Simulation summary

CsI (No. 225), (1 1 0) surface plane, 8.3 Å thick layer by DFT (PBEsol) → E_vac − E_CBM 1.68 eV [experiment: CsI (Pm-3m): electron affinity 0.1 eV]
MoSeTe (P3m1), sheet, 1 layer by rev-vdW-DF2 (remark: doubtful) → E_vac − E_CBM 4.39 eV
SrAs2O6 (No. 162), (11-20) surface plane, 9.8 Å thick layer by DFT (PBE) → E_vac − E_CBM 4.84 eV
alpha-quartz SiO2 (No. 154), (0001) surface plane, 5.5 Å thick layer by DFT (PBEsol) → E_vac − E_CBM 4.78 eV [experiment: SiO2 (amorphous): electron affinity 0.9 eV (298 K)]
ordered ZnS0.5Se0.5 (No. 156), (11-20) surface plane, 7.9 Å thick layer by DFT (LDA) → E_vac − E_CBM 3.57 eV
Fe2SbAsS2 (P-1), (001) surface, 10.8 Å film by SCAN (remark: doubtful) → E_vac − E_CBM 4.82 eV
WSSe (No. 8), atomically thin sheet, 1L by DFT (LDA) → E_vac − E_CBM 3.96 eV
brucite-type H2ZnO2, atomically thin sheet, 4-layer slab by r2SCAN+D3(BJ)-ATM → E_vac − E_CBM 0.96 eV
K4HfCS6 (No. 44), (0 1 0) surface plane, 11.3 Å thick layer by rSCAN → E_vac − E_CBM 3.09 eV
AuI (No. 138), atomically thin sheet, 2-layer slab by HSEsol → E_vac − E_CBM 3.16 eV
BiTaTe4 (No. 31), (1 0 0) surface plane, 7.8 Å thick layer by DFT (PBEsol) → E_vac − E_CBM 4.34 eV
ZrPtS2Se2 (No. 6), atomically thin sheet, 2-layer slab by DFT (LDA) (remark: doubtful) → E_vac − E_CBM 5.67 eV
Zn4S2SeTe (No. 8), (0 1 0) surface plane, 8.1 Å thick layer by DFT (LDA) → E_vac − E_CBM 3.87 eV
RbLi2H3 (No. 164), (11-20) surface plane, 8.3 Å thick layer by DFT (PBE) (remark: doubtful: the cells may differ in a second way, such as a distortion that only some of them made, so their differences needn't come from the stated change) → E_vac − E_CBM 0.83 eV
Sn3SiS8, neutral S vacancy (site 2 of 3) in a sheet, 24-atom cell by HSE06@PBE (remark: doubtful) → E_vac − E_CBM 4.97 eV
AgPS3 (No. 12), (1 1 0) surface plane, 17.0 Å thick layer by PBE+D3 → E_vac − E_CBM 4.31 eV
ordered InAs0.4Sb0.6 (No. 160), (11-20) surface plane, 6.7 Å thick layer by DFT (r2SCAN) → E_vac − E_CBM 4.36 eV
ordered W0.5Mo0.5S2 (No. 51), atomically thin sheet, 1L by PBE+D3(BJ) → E_vac − E_CBM 3.98 eV
In3Ga2P3As2 (Imm2), (100) surface, 4.1 Å film by DFT (PBE) → E_vac − E_CBM 3.92 eV
ordered AlTe0.5Se0.5 (No. 160), atomically thin sheet, 4-layer slab by DFT (LDA) (remark: doubtful) → E_vac − E_CBM 3.98 eV
zinc-blende ZnSe (No. 216), (1 1 0) surface plane, 8.0 Å thick layer by DFT (PBE) → E_vac − E_CBM 3.68 eV [experiment: electron affinity 4.12 eV ((110) face, photoemission ionisation energy minus band gap)]
diamond cubic Si (No. 227), (1 1 1) surface plane, 12.6 Å layer with hydrogen surface passivation by DFT (PBE) → E_vac − E_CBM 3.78 eV
chalcopyrite AgInSe2, (1 1 0) surface plane, 8.8 Å thick layer by DFT (PBE) → E_vac − E_CBM 4.59 eV
InGa2Al3Sb6 (C2), (100) surface, 13.3 Å film by DFT (LDA) → E_vac − E_CBM 4.15 eV